DFT results

| compound | space group | case | method | remark | result | experiment |
|---|---|---|---|---|---|---|
| ordered Hf₀.₂₅Zr₀.₂₅Ti₀.₅NiGe | Pm | - | vdW-DF3-opt2 | doubtful | electron effective mass 0.78 m_0 | - |
| In₅As₃SO₂ | Pmm2 | -0.8% uniaxial strain along [100] | GGA-PBEsol | - | atomic volume 26.0 Å³ per atom | - |
| intermetallic MnCoZn₄ | P4/mmm | - | GGA-PBEsol | without LO-TO splitting | maximum zone-center phonon frequency (no LO-TO splitting) 262 cm^-1 | - |
| InAlAsBi | P-4m2 | on the lattice of InAlAsSb | SCAN | - | calculated bandgap 0.00 eV | - |
| Mg2CdSc6Zn3 | Cmmm | - | rVV10 | - | D(E) averaged from about 0.4 eV below to about 0.4 eV above EF 0.960 states/eV per atom | - |
| cesium magnesium arsenide (CsMgAs) | C2/m | - | TASK | - | mh* (harmonic average over directions) 0.693 m_0 | - |
| rubidium thallium oxide (RbTlO₂) | R3m | on the lattice of KTlO2 | r2SCAN+rVV10 | - | calculated direct band gap 1.591 eV | - |
| calcium bismuth oxide (Ca₅Bi₂O₂) | P4/mmm | - | GGA-PBEsol | doubtful | static dielectric constant 21.9 | - |
| MgScAuCu | F-43m | - | MACE-MPA-0 (machine-learned potential) | - | longitudinal sound velocity vl (polycrystalline) 3.897 km s⁻¹; vt (polycrystal) 2.065 km s⁻¹; ΘD (elastic) 263.3 K | - |
| anti-rutile Ti₂N | - | - | PBEsol+DMFT | - | maximum dynamically screened moment of a d shell in the paramagnetic state 0.082 Bohr magnetons; largest unscreened (instantaneous) d-shell local moment 1.562 Bohr magnetons; quasi-particle mass in units of the bare band mass 1.178 | - |
| Mg3Y3PdSi2 | P-62m | - | GGA-PBEsol | - | formation enthalpy -0.71 eV/atom | - |
| intermetallic V₂Pt₃Zn | P4/mmm | - | v2-sregTM | - | D(E) averaged from about 0.2 eV below to about 0.2 eV above EF 0.593 states/eV per atom | - |
| K₄SnPbSe₂Te₂ | Pm | - | GGA-PBEsol | - | calculated direct band gap 1.237 eV | - |
| niobium tungsten carbide (Nb₂W₂C₃) | R3m | - | GGA-PBEsol | - | calculated bandgap 0.00 eV | - |
| Ti₃Pt₂PdGa₂Al | Amm2 | - | AM05 | - | calculated bandgap 0.00 eV | - |
| CdZnGe2Bi4 | I-4 | -3% biaxial strain in the (001) plane | MACE-MPA-0 (machine-learned potential) | - | atomic volume 33.5 Å³ per atom | - |
| calcium vanadium oxide (CaV₂O₆) | C2/m | +0.5% uniaxial strain along [001] | r²SCAN | - | lowest optical phonon frequency at Γ (imaginary shown as negative) 112.5 cm^-1; average high-frequency dielectric constant 3.740; isotropically averaged refractive index n(λ → ∞) 1.934 | - |
| ordered HgSn₀.₅Si₀.₅As₂ | I-4 | +2% biaxial strain in the (001) plane | GGA-PBEsol | - | atomic volume 26.3 Å³ per atom | - |
| CO₂ | Cc | - | GGA-PBEsol | - | lowest optical phonon frequency at Γ (imaginary shown as negative) 133.7 cm^-1; average high-frequency dielectric constant 3.201; isotropically averaged refractive index n(λ → ∞) 1.789 | CO2 (solid, Pa-3): refractive index 1.41 (at 589 nm) |
| YBiO₂S | P3m1 | - | GGA-PBEsol | - | bulk modulus K 117 GPa | - |
| Pd2Tl3 | P-3m1 | -2.4% biaxial strain in the (10-10) plane | HSE | - | calculated bandgap 0.00 eV | - |
| TiRuCu4 | F-43m | on the lattice of TiAgCu4 | GGA-PBEsol | - | D(E) averaged from about 0.2 eV below to about 0.2 eV above EF 1.111 states/eV per atom; unscreened plasma energy averaged over polarisation directions 2.343 eV; ρ × λ (directional average) 16.14 10⁻¹⁶ Ω m² | - |
| Au2AgAl | P4/mmm | on the lattice of Au2AgZn | GGA-PBEsol | - | resistivity ρ at 300 K 5.8 micro-ohm cm | - |
| zinc-blende CdS | F-43m | +1.5% uniaxial strain along [111] | vdW-DF2 | - | strain-induced change in total energy 0.985 meV atom⁻¹; uniaxial stress σ (positive in tension) 0.869 GPa | - |
| BaRuAs | P4/nmm | +2% biaxial strain in the (001) plane | PET-OMat-S (machine-learned potential) | - | atomic volume 30.4 Å³ per atom | - |
| B1 GaP | - | - | r²SCAN | without LO-TO splitting | maximum zone-center phonon frequency (no LO-TO splitting) 128 cm^-1 | GaP (zinc blende, F-43m): highest zone-centre phonon 367 cm⁻¹ (Raman spectroscopy) |
| Ga₂AlB₂As₅ | Cm | - | GGA-PBEsol | - | formation enthalpy -0.09 eV/atom | - |
| intermetallic CaAg₂In | Fm-3m | - | HSE | - | atomic volume 22.0 Å³ per atom | - |
| lithium mercury thallium sulfide (LiHg₂TlS₄) | I-42m | - | optB88-vdW | - | calculated bandgap 0.34 eV | - |
| bismuth sulfide (Bi₂S₃) | R-3c | - | AM05 | without LO-TO splitting | maximum zone-center phonon frequency (no LO-TO splitting) 282 cm^-1 | - |
| potassium gallium silicide (KGaSi) | P-6m2 | - | r²SCAN | doubtful: two programs disagree under PBEsol | direction-averaged lattice contribution to the thermal conductivity at room temperature 9.289 W/mK; basal-plane (⊥ c) lattice thermal conductivity at room temperature 12.62 W/mK; κph ∥ c at room temperature 2.618 W/mK; orientation-averaged phonon thermal conductivity at room temperature for isotopically pure material 9.950 W/mK | - |
| C54 TiGe₂ | - | - | PET-OMat-S (machine-learned potential) | - | atomic volume 16.2 Å³ per atom | volume 15.97 Å³/atom (diffraction) |